compound  space group  case  method  remark  result  experiment
triiron phosphide  I-4, No. 82  -  r²SCAN0  -  atomic volume 13 Å^3/atom  -
Th2S3  Pnma  -  r²SCANh  -  calculated E_g 0.0 eV  -
Rh2O3  R-3c  -  HSE06 hybrid DFT  -  calculated min. direct gap 2.73 eV  Rh2O3 (III, Pbca): band gap = 1.2 eV
Sr2Si5N8  Pmn21  on the r2SCAN structure  r²SCAN0  -  calculated min. direct gap 5.51 eV  optical gap = 4.4 eV (approximate, reflection spectrum)
trippkeite (copper(II) metaarsenite)  -  -  r²SCAN+rVV10  the highest of several in any direction; with HSE06's ε∞  ν_LO(Γ) 779 1/cm  -
defect chalcopyrite ZnGa2Se4  I-4  -  HSEsol  -  calculated E_g 2.5 eV  band gap = 2.2 eV (defect chalcopyrite, 298 K, approximate)
diaspore (aluminum oxyhydroxide)  Pnma, No. 62  -  HSE06+D3  -  calculated E_g 8.0 eV  -
cubic perovskite cesium tin chloride  -  -  optB86b-vdW  -  lattice parameter a 5.540 angstrom  a = 5.589 Å (powder XRD)
EuRu4Sb12  Im-3  -  BLYP  -  ΔE_f -0.2 eV/atom  -
Mo10Ag6O33  P-1, No. 2  -  r²SCAN0  -  ΔE_f -1.7 eV/atom  -
rock-salt YSb  Fm-3m  -  optB86b-vdW  -  C33 151 GPa; C44 24.9 GPa; C66 24.9 GPa  -
europium titanate  Pm-3m, No. 221  -  r²SCAN0  in its own antiferromagnetic order  magnetization M 0.0 μB/atom  EuTiO3 (perovskite, slightly tetragonal at low temperature, I4/mcm): saturation moment per atom = 1.346 μB (powder, SQUID magnetometry)